First-principles data

Q: What does DFT-PBEsol give for neutral V_Se (3-fold site) in monoclinic Cs₂Li₂ThSe₄ (space group C2/m) (cell size N_atoms = 27) (remark: doubtful)?
A: The net spin moment of the cell is 0.218 μB and the largest spin moment on one atom is 0.033 μB.

Q: What does r2SCAN+rVV10+SOC give for a (11-20)-oriented surface of trigonal LaYZn₂In₂ (space group P-3m1) (slab thickness = 4.6 Å)?
A: The theoretical band gap is 0.00 eV.

Q: What does DFT-HSE06 give for the (11-20) surface of CdZn3Se3Te (space group P3m1) (8.2 Å film)?
A: The theoretical band gap is 2.51 eV.

Q: What does DFT-r2SCAN give for a (1 1 0)-oriented surface of cubic Nb₂VMo (space group Fm-3m) (slab thickness = 11.2 Å)?
A: The work function is 4.60 eV.

Task: estimate the r2SCAN+SOC result for cubic TiAl₃.
Answer: density of states within about 0.4 eV of the Fermi level 0.531 states/eV per atom

Q: What does DFT-HSE06 give for neutral Si_Br in a sheet of Ac₂SiBr₂ (cell size N_atoms = 35) (remark: doubtful)?
A: The ionization energy is 3.93 eV.

Task: estimate the TASK result for neutral V_Bi in triclinic BiN₉ (space group P-1) (cell size N_atoms = 40).
Answer: net spin moment of the cell 2.998 μB and largest spin moment on one atom 0.371 μB

Q: What does DFT-r2SCAN give for Ba2Se3S (space group P1)?
A: The lattice constant a is 4.930 Å, the lattice constant b is 5.431 Å and the lattice constant c is 8.553 Å.

Task: estimate the BEEF-vdW result for a (11-20)-oriented surface of trigonal SrCaSi₄ (space group P-3m1) (slab thickness = 5.9 Å) (remark: doubtful).
Answer: density of states within about 0.2 eV of the Fermi level 0.405 states/eV per atom

Task: estimate the DFT-HSE06 result for Si_As in rhombohedral CaTaAs₂ (space group R-3m) (1 in every 14 substituted).
Answer: density of states within about 0.4 eV of the Fermi level 0.364 states/eV per atom

Task: estimate the DFT-HSE06 result for F_O (4-fold site) in monoclinic Ba₂Sc₂O₅ (space group Cm) (1 in every 20 substituted).
Answer: net spin moment of the cell 1 μB and largest spin moment on one atom 0.059 μB

Q: What does r2SCAN+D3(BJ)-ATM give for a neutral S vacancy in CuIn2S2Se2 (space group C2) (35-atom cell)?
A: The density of states within about 0.4 eV of the Fermi level is 0.578 states/eV per atom.

Q: What does DFT-PBEsol give for trigonal CdZn₃S₂Te₂ (space group P3m1)?
A: The elastic constant C13 is 35.89 GPa, the elastic constant C33 is 104.2 GPa, the elastic constant C44 is 20.06 GPa, the Poisson's ratio (Hill average) is 0.319, the longitudinal speed of sound in a polycrystal is 4.114 km/s and the transverse speed of sound in a polycrystal is 2.120 km/s.

Q: What does DFT-HSE06 give for orthorhombic Mg₅Si₃ (space group Fmmm)?
A: The density of states within about 0.4 eV of the Fermi level is 0.245 states/eV per atom.

Task: estimate the DFT-r2SCAN result for tetragonal TaNb₂Mo₅ (space group I4/mmm).
Answer: density of states within about 0.4 eV of the Fermi level 0.550 states/eV per atom

Q: What does HISS give for a (11-20)-oriented surface of hexagonal Ti₄InGeC₂ (space group P-6m2) (slab thickness = 7.7 Å) (remark: doubtful: it includes the strain energy of another functional's geometry)?
A: The surface energy is 2.47 J/m².

Q: What does DFT-r2SCAN give for Zn_Ga in tetragonal YPd₃Ga₄ (space group P4/mmm) (1 in every 16 substituted)?
A: The density of states within about 0.4 eV of the Fermi level is 0.454 states/eV per atom.

Q: What does DFT-HSE06 give for a (1 1 0)-oriented surface of tetragonal Fe₅PtPd₄ (space group P4/mmm) (slab thickness = 7.6 Å) (remark: doubtful: the run may have ended in a false, metastable or unconverged electronic or spin state)?
A: The density of states within about 0.2 eV of the Fermi level is 0.283 states/eV per atom, the spin polarisation near the Fermi level is -21.30 % and the largest spin moment on one atom is 3.564 μB.

Q: What does DFT-HSE06 give for a neutral H interstitial in La3GeN (space group C2/m) (30-atom cell, from the pure elements) (remark: doubtful: it includes the strain energy of another functional's geometry)?
A: The formation energy is -0.21 eV.

Task: estimate the DFT-HSE06 result for Mo_Nb (site 1 of 3) in trigonal Nb₃WSi₂C₆ (space group P3m1) (1 in every 9 substituted) (remark: doubtful: the average over energy may be far from the value at the Fermi level itself, and can even change the other way).
Answer: density of states within about 0.4 eV of the Fermi level 0.324 states/eV per atom

Task: estimate the PET-OMat-S (machine-learned potential) result for BaGa3 (space group P63/mmc).
Answer: volume 26.9 Å³ per atom

Task: estimate the DFT-r2SCAN result for the (110) surface of CsO (space group Cmce) (13.3 Å film).
Answer: theoretical smallest direct gap 1.565 eV

Task: estimate the DFT-r2SCAN result for neutral Sn_Pd in orthorhombic PdSnS (space group Pca2₁) (cell size N_atoms = 24).
Answer: mean outward shift of the defect site's first shell of neighbours 0.134 Å and largest shift of a host atom 0.205 Å

Task: estimate the DFT-r2SCAN result for Heusler-type Mn₃Si.
Answer: theoretical band gap 0.00 eV
Experiment gives Mn3Si (Fm-3m) a band gap of 0 eV (a metal, no gap).

Task: estimate the DFT-r2SCAN result for Y_Hf in rhombohedral Hf₂CSn (space group R-3m) (1 in every 14 substituted).
Answer: density of states within about 0.4 eV of the Fermi level 0.393 states/eV per atom

Task: estimate the DFT-r2SCAN result for a (10-10)-oriented surface of hexagonal La₂CrAl₃ (space group P6₃/mmc) (slab thickness = 9.9 Å).
Answer: density of states within about 0.2 eV of the Fermi level 0.565 states/eV per atom, spin polarisation near the Fermi level 16.19 % and largest spin moment on one atom 3.695 μB

Q: What does MS2 give for cubic Fe₄Co₈Si₃Ge (space group Pm-3m)?
A: The magnetic moment is 1.45 μB per atom.

Task: estimate the DFT-r2SCAN result for monoclinic In₂Ga₃BAs₆ (space group Pm) (remark: doubtful: the cell and its end members may not have kept one structure).
Answer: energy of mixing from In5BAs6 and Ga5BAs6 in the Pm structure 20.83 meV/atom

Task: estimate the DFT-r2SCAN result for the (110) surface of SrSn4 (space group Cmcm) (9.1 Å film).
Answer: density of states within about 0.2 eV of the Fermi level 0.473 states/eV per atom

Task: estimate the DFT-r2SCAN result for neutral V_Zn (site 2 of 2) in rhombohedral Hg₂Zn₂Se₃Te (space group R3m) (32 atoms per supercell, pure elements as reference) (remark: doubtful).
Answer: formation energy 2.38 eV

Q: What does LDA+U give for In_V in tetragonal VMoO₅ (space group P4/n) (1 in every 4 substituted)?
A: The net spin moment of the cell is 1.999 μB and the largest spin moment on one atom is 0.970 μB.

Q: What does DFT-r2SCAN give for monoclinic Ga₄Se₃STe₂ (space group Cm)?
A: The hole mass (harmonic mean over directions) is 0.502 m_e, the shear modulus (Hill average) is 19.58 GPa, the Young's modulus (Hill average) is 47.43 GPa, the energy of mixing from Ga2Se2Te and Ga2S2Te in the I41md structure is 0.668 meV/atom, the Poisson's ratio (Hill average) is 0.211 and the longitudinal speed of sound in a polycrystal is 3.368 km/s.